Relaxed structures from a DFT study of Rh on Mo's site in MoSe2 (P63/mmc)

They can include metastable forms and reference structures, such as a clean host or a free molecule. Learned potentials proposed many of the starting structures, and made any amorphous part.

A periodic cell (Mo17RhSe36, net moment 1 μB), relaxed in DD-RSH-CAM with forces of up to 0.12 eV/Å left:
54
Lattice="9.916 0 0 4.958 8.5875 0 0 0 13.0926" pbc="T T T"
Se 1.759 0.895 1.608
Se 4.986 0.94 1.614
Se 3.279 3.83 1.643
Se 6.57 3.853 1.629
Se 4.973 6.712 1.649
Se 8.298 6.691 1.593
Se 11.555 6.685 1.597
Se 9.873 3.769 1.721
Se 8.362 1.039 1.754
Mo 3.334 1.89 3.274
Rh 10.185 1.865 3.274
Mo 6.533 1.953 3.275
Mo 4.931 4.786 3.274
Mo 11.553 4.809 3.273
Mo 8.174 4.856 3.274
Mo 6.688 7.607 3.274
Mo 9.936 7.614 3.274
Mo 13.169 7.581 3.274
Se 8.363 1.039 4.795
Se 9.874 3.769 4.825
Se 1.759 0.895 4.94
Se 4.985 0.939 4.934
Se 3.279 3.831 4.904
Se 6.57 3.853 4.92
Se 4.974 6.712 4.899
Se 8.297 6.691 4.955
Se 11.554 6.683 4.95
Se 3.316 1.916 8.184
Se 6.621 1.917 8.183
Se 9.926 1.913 8.184
Se 4.964 4.778 8.183
Se 8.273 4.775 8.183
Se 11.576 4.777 8.182
Se 6.62 7.638 8.184
Se 9.927 7.641 8.185
Se 13.23 7.642 8.182
Mo 1.665 0.968 9.82
Mo 4.971 0.97 9.821
Mo 8.276 0.969 9.82
Mo 3.315 3.832 9.82
Mo 6.62 3.833 9.82
Mo 9.927 3.829 9.82
Mo 4.967 6.695 9.82
Mo 8.275 6.692 9.82
Mo 11.58 6.694 9.82
Se 3.315 1.915 11.457
Se 6.622 1.916 11.457
Se 9.927 1.913 11.456
Se 4.964 4.779 11.457
Se 8.274 4.775 11.457
Se 11.576 4.776 11.458
Se 6.62 7.638 11.456
Se 9.926 7.64 11.455
Se 13.23 7.642 11.458

A periodic cell (Mo17RhSe36, atomic moments summing to 0.9 μB), relaxed in r2SCAN+rVV10:
54
Lattice="9.916 0 0 4.958 8.5875 0 0 0 13.0926" pbc="T T T"
Se 1.772 0.898 1.573
Se 4.994 0.944 1.598
Se 3.279 3.824 1.627
Se 6.555 3.862 1.592
Se 4.964 6.722 1.628
Se 8.3 6.674 1.587
Se 11.57 6.693 1.57
Se 8.338 1.046 1.716
Se 9.885 3.736 1.711
Rh 10.162 1.789 3.273
Mo 3.343 1.885 3.273
Mo 6.54 2 3.274
Mo 4.935 4.796 3.272
Mo 8.149 4.81 3.273
Mo 11.565 4.838 3.273
Mo 6.681 7.622 3.273
Mo 9.948 7.615 3.272
Mo 13.181 7.612 3.272
Se 8.339 1.046 4.83
Se 9.886 3.736 4.832
Se 4.994 0.943 4.947
Se 3.28 3.825 4.919
Se 4.964 6.721 4.918
Se 1.772 0.898 4.973
Se 6.556 3.862 4.954
Se 8.3 6.674 4.957
Se 11.571 6.693 4.974
Se 3.316 1.918 8.162
Se 6.621 1.919 8.161
Se 9.926 1.916 8.16
Se 4.962 4.782 8.161
Se 8.273 4.776 8.161
Se 11.574 4.778 8.159
Se 6.619 7.639 8.164
Se 9.926 7.643 8.163
Se 13.229 7.646 8.159
Mo 1.665 0.966 9.818
Mo 4.973 0.968 9.819
Mo 8.277 0.968 9.819
Mo 3.314 3.831 9.819
Mo 6.62 3.831 9.819
Mo 9.928 3.826 9.819
Mo 4.966 6.694 9.819
Mo 8.277 6.689 9.819
Mo 11.581 6.691 9.819
Se 3.316 1.918 11.475
Se 6.622 1.918 11.477
Se 9.927 1.915 11.477
Se 4.962 4.782 11.476
Se 8.273 4.776 11.477
Se 11.574 4.778 11.478
Se 6.619 7.639 11.474
Se 9.927 7.642 11.474
Se 13.229 7.646 11.478
